Calculated properties

RuO2 (P42/mnm)
functional: SevenNet-l3i5 (machine-learned potential)
volume per atom: 10.8 Å^3/atom
expt.: volume = 10.45 Å³/atom (diffraction)

WTiMo2Te8 (Cm), neutral W interstitial, 24-atom cell, from the pure elements
functional: PET-OMAD-S (machine-learned potential)
remark: doubtful: it includes the strain energy of another functional's geometry
formation energy E_f: 1.63 eV

Ta (Im-3m), (110) surface, 9.3 Å film
functional: optB88-vdW
electronic DOS in a window of about ±0.2 eV centered on the Fermi energy: 1.304 states/eV per atom

ordered Sn0.75Si0.25 (P-4m2, No. 115)
functional: PET-OMat-S (machine-learned potential)
bulk modulus: 41 GPa

Pb2ZrSnO6 (P4mm)
functional: RPBE
directional harmonic mean hole mass ⟨1/m_h*⟩⁻¹: 1.264 mₑ

Mg3CuCl8 (P2/m, No. 10), 2D form, number of layers: 1
functional: PBE+D3(BJ)
workfunction: 6.80 eV

GeSi5 (I-4m2), neutral Ge vacancy, 30-atom cell
functional: PBEsol
mean radial shift ⟨Δr⟩ of the defect's first neighbours (negative if inward): -0.424 Å
maximum displacement of a host atom from its unrelaxed position: 0.506 Å

TiMo7N8 (P3m1), neutral H interstitial, 32-atom cell
functional: r²SCAN
electronic DOS in a window of about ±0.4 eV centered on the Fermi energy: 0.404 states/eV per atom

Zr2Ga (I4/mcm, No. 140)
functional: PBEsol
electronic DOS in a window of about ±0.4 eV centered on the Fermi energy: 0.974 states/eV per atom

B20 RuGe(001) surface, film thickness 4.8 Å
functional: PET-OMat-S (machine-learned potential)
surface energy γ: 1.25 J m-2

zinc-blende CdSe (F-43m), (110) surface, 11.0 Å film
functional: HSEsol
ionization energy: 6.33 eV
expt.: CdSe (wurtzite, P63mc): ionisation energy = 6.62 eV ((110) face, photothreshold)

ordered Na2S0.5Se0.5 (P4/mmm, No. 123)
functional: SevenNet-l3i5 (machine-learned potential)
formation energy from the elements: -1.08 eV/atom